{"formula": "KVCl6", "sg": "F-43m, no. 216", "xc": "DFT-HSE06", "theoretical band gap E_g [eV]": 1.98}
{"formula": "Ca2SnTe3", "sg": "P-3m1, no. 164", "xc": "GLLB-SC", "harmonic mean of the directional hole effective masses [m₀]": 0.444}
{"formula": "chalcopyrite CuAlS2", "sg": "I-42d", "case": "+3% uniaxial strain along [001], other dimensions held", "xc": "DFT-r2SCAN", "remark": "without LO-TO splitting", "highest-frequency Γ mode without LO–TO splitting [cm-1]": 427, "lab value": "unstrained CuAlS2 (I-42d): highest zone-centre phonon = 446 cm⁻¹ (single crystal, 300 K, Raman scattering)"}
{"formula": "Ni2GeSi", "sg": "Pmc21, no. 26", "xc": "DFT-HSE06", "atomic volume [Å^3/atom]": 12.5}
{"formula": "Rb4AuHCl2", "sg": "P2/m", "case": "on the lattice of Cs4AuHCl2", "xc": "DFT-HSE06", "remark": "without LO-TO splitting", "highest-frequency Γ mode without LO–TO splitting [cm-1]": 319}
{"formula": "TiAu5", "sg": "Cmmm, no. 65", "xc": "DFT-HSE06", "mean density of states in a window of roughly ±0.2 eV centred on E_F [states/eV per atom]": 0.327, "spin polarization near E_F [%]": 5.02, "highest spin magnetic moment among all atomic sites [μB]": 0.976}
{"formula": "YAu4CuGa2", "sg": "P4/mmm", "xc": "r²SCAN+SOC", "atomic volume [Å^3/atom]": 17.6}
{"formula": "HfSi2GeO8", "sg": "Cmm2, no. 35", "xc": "DFT-PBEsol", "theoretical band gap E_g [eV]": 2.62}
{"formula": "Ga6PAs4Sb", "sg": "P3m1, no. 156", "xc": "DFT-HSE06", "theoretical direct gap E_g,dir [eV]": 0.398}
{"formula": "SnSi5", "sg": "C2/m, no. 12", "xc": "LMBJ", "harmonic mean of the directional hole effective masses [m₀]": 0.224}
{"formula": "BAl3Sb4", "sg": "P-4m2, no. 115", "xc": "DFT-PBEsol", "elastic stiffness constant C44 [GPa]": 39.51, "Poisson's ratio ν_H in the Hill approximation": 0.274, "Vickers hardness (empirical model) [GPa]": 4.953, "isotropic aggregate V_P [km/s]": 4.798, "transverse wave speed c_T in a polycrystalline solid [km/s]": 2.679, "elastic-constant Debye temperature T_D [K]": 298.6}
{"formula": "Ti3Zn2Ga", "sg": "P4/mmm", "case": "+1.5% biaxial strain in the (001) plane", "xc": "DFT-r2SCAN", "perpendicular strain ε_⊥ along the (001) normal [%]": -2.149}